Task: estimate the r²SCAN result for CdIn2GeN4 (space group Pmn21).
Answer: volume 14 A^3/atom

Task: estimate the r²SCAN result for Li3Ga3Te2S4 (space group I-42d).
Answer: volume 23 A^3/atom

Q: What does r²SCAN give for cubic Mg1 O1 Sc3 (space group No. 221)?
A: The volume is 18 A^3/atom.

Task: estimate the r²SCAN result for Na3CuTa4O12 (space group Pm).
Answer: volume 12 A^3/atom

Task: estimate the r²SCAN result for pyrochlore Y2Ge2O7 (space group Fd-3m).
Answer: volume 11 A^3/atom
In experiments on Y2Ge2O7 (P43212), the volume is 13.01 Å³/atom (295 K, diffraction).

Task: estimate the PBEsol result for tetragonal SrTiO3 (space group I4/mcm).
Answer: volume 12 A^3/atom
Experimentally, SrTiO3 (I4/mcm) has a volume of 11.84 Å³/atom (diffraction).

Q: What does r2SCAN+rVV10 give for tetragonal As2 Ba4 Br1 (space group No. 122)?
A: The volume is 35 A^3/atom.

Task: estimate the r²SCAN result for tetragonal In1 Nb3 (space group No. 123).
Answer: volume 19 A^3/atom
Experimentally, In1 Nb3 (Pm-3n) has a volume of 18.64 Å³/atom (diffraction).